Computed values

Compound; Symmetry; Case; Theory; Remark; Result; experimental value
K₂PbCl₄; C2/m, monoclinic; -; WC; -; average volume per atom 30.8 Å^3/atom; -
La₂Zr₂SiO₉; C2/m, monoclinic; -; GW (G₀W₀@r²SCAN); -; calculated energy band gap 5.99 eV; -
Se; C222₁, orthorhombic; -2% strain applied along the [010] axis; rev-vdW-DF2; -; average volume per atom 28.3 Å^3/atom; unstrained Se (P21/c): volume 29.25 Å³/atom (150 K, diffraction)
RhCo₃; P6̄m2, hexagonal; -; PBEsol+SOC; -; magnetic moment 1.39 Bohr magnetons per atom; -
TlPbIBr₂; Cmc2₁, orthorhombic; -; PBEsol; doubtful; directionally averaged hole effective mass (harmonic mean) 0.689 m_e; -
Sc₄CoCu₂Ga; R3̄m, rhombohedral; under biaxial strain of +1.2% in the (101̄0) plane; HSE06; -; calculated energy band gap 0.00 eV; -
ordered Mg₀.₈Zn₀.₂S; R3m, rhombohedral; +1.5% strain applied along the [112̄0] axis; r2SCAN; -; electron effective mass m* 0.27 m_e; -
Pb2SnTiO6; P4/mmm; -; r2SCAN; -; E_form -2.07 eV atom⁻¹; -
Nb₃Co₈Pt; P3m1, trigonal; -; PET-OMat-S (machine-learned potential); -; E_form -0.20 eV atom⁻¹; -
Al₂B₂P₃N; P3m1, trigonal; -; OFR2; -; average volume per atom 13.3 Å^3/atom; -
ordered Ta₀.₅Nb₀.₅WSe₃Te; P3m1, trigonal; -; r²SCAN+rVV10; -; E_form -0.48 eV atom⁻¹; -
Ta; Im3̄m, cubic; -; r²SCAN+rVV10; -; average volume per atom 18.0 Å^3/atom; volume 18.01 Å³/atom (diffraction)